Simulation summary

At the r2SCAN meta-GGA level, AlBAs2 (space group R3m, #160) ([1-100] axis strained uniaxially by -2%) (remark: without LO-TO splitting) shows a maximum zone-center phonon frequency (no LO-TO splitting) of 640 1/cm.
According to r2SCAN+D3(BJ), SbS (space group P-3m1, #164) (remark: without LO-TO splitting) has a maximum zone-center phonon frequency (no LO-TO splitting) of 279 1/cm.
At the HSE06 hybrid DFT level, InAl3P3Bi (space group P3m1, #156) (remark: without LO-TO splitting) shows a maximum zone-center phonon frequency (no LO-TO splitting) of 451 1/cm.
According to rVV10, Sc3AsS2Se4 (space group Cm, #8) (uniaxially strained by +2.25% along [010], zero transverse strain) (remark: without LO-TO splitting) has a maximum zone-center phonon frequency (no LO-TO splitting) of 300 1/cm.
According to r2SCAN meta-GGA, MgScTa (space group I4mm, #107) (fixed MgScZr cell) (remark: without LO-TO splitting) has a maximum zone-center phonon frequency (no LO-TO splitting) of 219 1/cm.
According to HSE06 hybrid DFT, Ca2Rh3As (space group R-3m, #166) (+0.5% (0001) biaxial strain) (remark: without LO-TO splitting) has a maximum zone-center phonon frequency (no LO-TO splitting) of 264 1/cm.
According to r2SCAN meta-GGA, CaInF6 (space group Fm-3m, #225) (remark: without LO-TO splitting) has a maximum zone-center phonon frequency (no LO-TO splitting) of 538 1/cm.
At the HSE06 hybrid DFT level, La2RhZnC (space group P4/mmm, #123) (remark: without LO-TO splitting) shows a maximum zone-center phonon frequency (no LO-TO splitting) of 680 1/cm.
At the r2SCAN meta-GGA level, Mo3WO12 (space group Cm) (+2.4% biaxial strain in the (001) plane, other dimensions held) (remark: without LO-TO splitting) shows a maximum zone-center phonon frequency (no LO-TO splitting) of 992 1/cm.
According to PET-MAD-S 1.6 (machine-learned potential), In2Ga3As4P (space group I-4m2, #119) (remark: without LO-TO splitting) has a maximum zone-center phonon frequency (no LO-TO splitting) of 331 1/cm.
According to r2SCAN+D3(BJ), ZnSc2GeO6 (space group P-3m1, #164) (remark: without LO-TO splitting) has a maximum zone-center phonon frequency (no LO-TO splitting) of 747 1/cm.
At the HSEsol level, PdAl (space group P213, #198) (remark: without LO-TO splitting) shows a maximum zone-center phonon frequency (no LO-TO splitting) of 348 1/cm.
At the DFT (PBEsol) level, Ba2CdWO6 (space group I4/m, #87) (at a pressure of 6 GPa) (remark: without LO-TO splitting) shows a maximum zone-center phonon frequency (no LO-TO splitting) of 848 1/cm. In the lab, Ba2CdWO6 (Fm-3m) at ambient pressure shows a highest zone-centre phonon of 845 cm⁻¹ (powder, Raman).
At the DFT (PBEsol) level, CaB2TiO6 (space group R-3c, #167) (fixed CaB2HfO6 cell) (remark: without LO-TO splitting) shows a maximum zone-center phonon frequency (no LO-TO splitting) of 1168 1/cm.
According to DFT (PBEsol), BeHgGeTe4 (space group I-4, #82) (remark: without LO-TO splitting) has a maximum zone-center phonon frequency (no LO-TO splitting) of 453 1/cm.
According to HSE06 hybrid DFT, Ba5Te3SSe (space group Cm, #8) (remark: without LO-TO splitting) has a maximum zone-center phonon frequency (no LO-TO splitting) of 166 1/cm.
At the MACE-MPA-0 (machine-learned potential) level, VCr2 (space group I4/mmm) (remark: without LO-TO splitting) shows a maximum zone-center phonon frequency (no LO-TO splitting) of 324 1/cm.
According to r2SCAN meta-GGA, Tl2HSBr (space group P21/m, #11) ([100] axis strained uniaxially by -2%) (remark: without LO-TO splitting) has a maximum zone-center phonon frequency (no LO-TO splitting) of 2619 1/cm.
According to DFT-LDA, Ba2TiGeO6 (space group Fm-3m, #225) (remark: without LO-TO splitting) has a maximum zone-center phonon frequency (no LO-TO splitting) of 752 1/cm.
At the r2SCAN meta-GGA level, Ru2Ga3 (space group I4/mmm, #139) (remark: without LO-TO splitting) shows a maximum zone-center phonon frequency (no LO-TO splitting) of 241 1/cm.
At the PET-MAD-S 1.6 (machine-learned potential) level, BaSrLa2Pt8 (space group Immm, #71) (fixed BaSrLa2Au8 cell) (remark: without LO-TO splitting) shows a maximum zone-center phonon frequency (no LO-TO splitting) of 131 1/cm.
According to PET-OMAD-S (machine-learned potential), Pt3Ag5 (space group R-3m, #166) (remark: without LO-TO splitting) has a maximum zone-center phonon frequency (no LO-TO splitting) of 202 1/cm.
According to DFT (PBEsol), rock-salt zinc(II) oxide (space group Fm-3m, #225) (uniaxially strained by +1% along [001], zero transverse strain) (remark: without LO-TO splitting) has a maximum zone-center phonon frequency (no LO-TO splitting) of 237 1/cm. As measured, unstrained ZnO (P63mc) has a highest zone-centre phonon of 551.7 cm⁻¹ (single crystal, 10 K, inelastic neutron scattering).
According to SevenNet-0 (machine-learned potential), CaNi2Sn2O7 (space group I4/mmm, #139) (remark: not the ground state; without LO-TO splitting) has a maximum zone-center phonon frequency (no LO-TO splitting) of 757 1/cm.